First-principles data

In2ScAlN4 (P3m1) by GGA-PBE -> cell volume per atom 14 A^3/atom
Nb5CrRu10C4 (P4/m) by GGA-PBE -> cell volume per atom 13 A^3/atom
boron nitride (Fmm2), -1.5% (010) biaxial strain by GFN1-xTB (tight binding) -> cell volume per atom 9 A^3/atom; vs experimental value: unstrained BN (F-43m): volume 5.91 Å³/atom (diffraction)
InAlN2 (Cm), -1.2% (100) biaxial strain by PET-OMAD-S (machine-learned potential) -> strain energy per atom 3.809 meV per atom, half-trace of the in-plane stress tensor (compression negative) -4.014 GPa
LaYAl2O6 (I-42m), +0.8% uniaxial strain along [100] by GGA-PBE -> cell volume per atom 11 A^3/atom
Hf4ZrN5 (I4/mmm), +2% (001) biaxial strain by r²SCAN -> cell volume per atom 12 A^3/atom
ErTiCo11 (Imm2) by GGA-PBE (remark: 4f levels left out) -> theoretical E_g sampled on the k-grid (possibly larger than the full-zone gap, set to 0 when less than 0.1 eV) 0.00 eV
ScZrTaV (Pmm2) by GGA-PBEsol -> cell volume per atom 18 A^3/atom
CsCl-type AlRu by SevenNet-l3i5 (machine-learned potential) -> cell volume per atom 14 A^3/atom; vs experimental value: volume 13.39 Å³/atom (diffraction)
InCrO3 (Pna21), +0.8% (100) biaxial strain by GGA-PBE -> total magnetic moment per atom 0.6 Bohr magnetons per atom
CdZn3O4 (Cm), +1% uniaxial strain along [100] by HSE06@PBE -> theoretical minimum direct band gap 1.861 eV; vs experimental value: CdZn3O4 (alloy, P63mc): band gap 2.46 eV (film, near-band-edge luminescence)
CaZnSeTe (R3m) by GGA-PBEsol -> theoretical electronic band gap 0.6 eV
altaite (lead telluride) by HSE06@PBE -> theoretical minimum direct band gap 0.974 eV; vs experimental value: smallest direct gap 0.32 eV (rocksalt, 300 K)
AlIn4GaTe6, isolated sheet by GGA-PBE (remark: doubtful) -> ionization potential 5.3 eV
copper tungsten sulfide, isolated sheet, +2% in-plane biaxial strain by GGA-PBEsol (remark: without LO-TO splitting) -> highest optical phonon frequency at Γ 454 cm-1
In2GeSiO7 (Cm), +3% (001) biaxial strain by r²SCAN -> cell volume per atom 13 A^3/atom
TaW2S3Se3, isolated sheet by r²SCAN -> density of states N(E) averaged over approximately E_F ± 0.2 eV 0.348 states/eV per atom
bromine trifluoride (Cmc21) by GW (G0W0@PBE) -> theoretical minimum direct band gap 5.407 eV
NiCoO2 (R-3m) by GGA-PBEsol -> cell volume per atom 9 A^3/atom
rock-salt CoO (Fm-3m) by GGA-PBE (remark: not the ground state) -> average band velocity magnitude at E_F 1.055 10⁵ m/s, elastic modulus C12 159.2 GPa, elastic modulus C44 -29.02 GPa, maximum atom-resolved spin moment 2.543 μ_B; vs experimental value: C12 143.6 GPa, C44 82.4 GPa (298 K), ordered moment 3.8 μB (rock salt, for Co)
La3NiGe6 (Cmcm) by GGA-PBE -> cell length a 4.269 Å, lattice parameter b 17.47 Å, c 12.24 Å
Cd2SnSiO6 (R3) by GGA-PBE -> theoretical electronic band gap 1.5 eV
AlBNP (P3m1) by LDA -> density of states N(E) averaged over approximately E_F ± 0.2 eV 0.132 states/eV per atom
boron phosphide (P-6m2) by rev-vdW-DF2 -> cell volume per atom 16 A^3/atom; vs experimental value: BP (F-43m): volume 11.77 Å³/atom (diffraction)
barium iron niobate (P4/mmm), starting from the Amm2 structure by SCAN -> total magnetic moment per atom 0.5 Bohr magnetons per atom
Pb2ZrNbO6 (Pmm2) by GGA-PBE -> cell volume per atom 14 A^3/atom
HInO2 (Pnnm), with the lattice vectors of HGaO2 by GGA-PBEsol -> mean clamped-ion dielectric constant 3.887, mean long-wavelength refractive index 1.972
NaH2As3O9 (P-1), -0.5% biaxial strain in the (001) plane by SevenNet-l3i5+D3(BJ) (machine-learned potential) -> cell volume per atom 12 A^3/atom; vs experimental value: unstrained NaH2As3O9 (P-1): volume 11.56 Å³/atom (diffraction)
Cs4BiNbCl12 (P-3m1) by GGA-PBE -> density ρ 3.134 g/cm³, mean nearest-neighbor separation 2.762 Å, cell length a 7.693 Å, c 13.01 Å, average distance from the Nb site to its 6 nearest neighbors 2.377 Å
Ag2CuSn (Pmn21), -3.6% (001) biaxial strain by GGA-PBEsol -> theoretical electronic band gap 0.0 eV
RbTiV2O7 (P2/c) by r²SCAN -> theoretical E_g sampled on the k-grid (possibly larger than the full-zone gap, set to 0 when less than 0.1 eV) 0.00 eV
HgB2ZrO6 (R-3) by MACE-MPA-0 (machine-learned potential) -> cell volume per atom 12 A^3/atom